According to MACE-MPA-0 (machine-learned potential), La₃RuSb (No. 221) has a volume of 32 Å³/atom.
At the PBEsol level, LiCaAs (No. 187) shows a volume of 21 Å³/atom.
At the SevenNet-0 (machine-learned potential) level, LaCo₂Sb₂ (No. 69) shows a volume of 21 Å³/atom.
At the r2SCAN+D3(BJ) level, Ba₂CuZn (No. 160) (at a pressure of 4.5 GPa) shows a volume of 27 Å³/atom.
According to HSE03+SOC, Ta4CoSi (I422) (+1.6% uniaxial strain along [110]) has a volume of 16 Å³/atom.
According to r2SCAN+rVV10, Zr₂Pt₂GaP (No. 122) has a volume of 19 Å³/atom.
According to r2SCAN+rVV10, Sr₂CuAl (No. 160) has a volume of 34 Å³/atom.
According to PBEsol+U, Yb₂ScInO (No. 123) has a volume of 19 Å³/atom.
When FePt3 (Pm-3m) is measured, the volume is 14.42 Å³/atom (diffraction). According to HSE06, L12 FePt₃ (No. 221) (remark: not the ground state) has a volume of 15 Å³/atom.
At the HSE06 level, CaAg₃Au₂ (No. 44) shows a volume of 20 Å³/atom.
At the PET-MAD-S 1.6 (machine-learned potential) level, BaMgSeS (No. 25) shows a volume of 27 Å³/atom.
At the PBEsol level, BaCa₂FeO₅ (No. 71) (remark: doubtful) shows a volume of 13 Å³/atom.